Computed values

When Pd₄Yb₃ (R-3) is calculated with r2SCAN, the volume is 20.1 Å³/atom.

When Zr3Ir2PtAl3 (P-62m) is calculated with r2SCAN, the volume is 17.5 Å³/atom.

When titanium azide trichloride (Ti(N₃)Cl₃) (P-1) is calculated with r2SCAN+rVV10, the volume is 19.7 Å³/atom.

We ran r2SCAN on Mg₄ScCa₃ (P4/mmm) and found that its volume is 29.1 Å³/atom.

We ran r2SCAN on Hf₃Ge₂P (Immm) and found that its volume is 19.2 Å³/atom.

We ran r2SCAN on NiSiTe (Pca2₁) and found that its volume is 17.7 Å³/atom.

We ran r2SCAN on MnCrVNb (F-43m) and found that its volume is 13.7 Å³/atom.

We ran r2SCAN on Sn₈RhCa₂ (P4/mmm) and found that its volume is 25.1 Å³/atom.

We ran r2SCAN on IrGd₂Ba₃O₉ (P-3m1) and found that its volume is 15.8 Å³/atom.

When IrAc₂LiO₆ (R-3) is calculated with r2SCAN, the volume is 12.7 Å³/atom.

We ran r2SCAN+rVV10 on CeLa₃Na₄S₈ (R-3m) and found that its volume is 25.0 Å³/atom.

When BiBaRbO₄ (I4mm) is calculated with r2SCAN, the volume is 17.6 Å³/atom.

We ran r2SCAN+rVV10 on C₁₀H₄O₂S₄ (P-1) and found that its volume is 12.6 Å³/atom. Measurements on it find a volume of 12.97 Å³/atom (173 K, diffraction).

We ran r2SCAN+U on PuCd₂Ag₃O₆ (C2/m) and found that its volume is 15.9 Å³/atom.

When Ti4Ni5Cu (P4/mmm) is calculated with r2SCAN, the volume is 12.8 Å³/atom.

We ran r2SCAN on Y6MgPd2 (Immm) and found that its volume is 27.3 Å³/atom.